Calculated properties

At the r2SCAN+rVV10 level, monoclinic LaY3P4 (space group C2/m) shows a volume of 24 Å3/atom.

According to HSEsol, triclinic NbS4 (space group P-1) (NSP calculation) has a volume of 25 Å3/atom.

At the DFT (r2SCAN) level, orthorhombic K2PdTe2 (space group Immm) shows a volume of 33 Å3/atom.

Experiment gives Ta2O5 (Pmmm) a volume of 12.73 Å³/atom (diffraction). At the DFT (r2SCAN) level, hexagonal tantalum(V) oxide (Ta2O5) (space group P6/mmm) shows a volume of 21 Å3/atom.

According to DFT (r2SCAN), rhombohedral AgMgVO4 (space group R-3) has a volume of 14 Å3/atom.

Measurements on NaBF4 (Cmcm) find a volume of 12.11 Å³/atom (diffraction). According to DFT (r2SCAN), NaBF4 (space group I-42m) has a volume of 12 Å3/atom.

At the r2SCAN+rVV10 level, LiNiF3 (space group P1) shows a volume of 10 Å3/atom.

At the r2SCAN+U level, rhombohedral Pb7Mn2O11 (space group R3) shows a volume of 21 Å3/atom.

According to r2SCANh, orthorhombic SiH2S3 (space group Cmc2_1) has a volume of 19 Å3/atom.

In the lab, SnSe (Fm-3m) shows a volume of 27.27 Å³/atom (diffraction). According to DFT (r2SCAN), β-tin(II) selenide (space group Cmcm) has a volume of 27 Å3/atom.

At the DFT (r2SCAN) level, orthorhombic RbK2BO3 (space group Pmmn) shows a volume of 27 Å3/atom.

In the lab, K2PdCl6 (Fm-3m) shows a volume of 24.86 Å³/atom (diffraction). According to DFT-PBE, K2PdCl6 (space group P4/mnc) has a volume of 28 Å3/atom.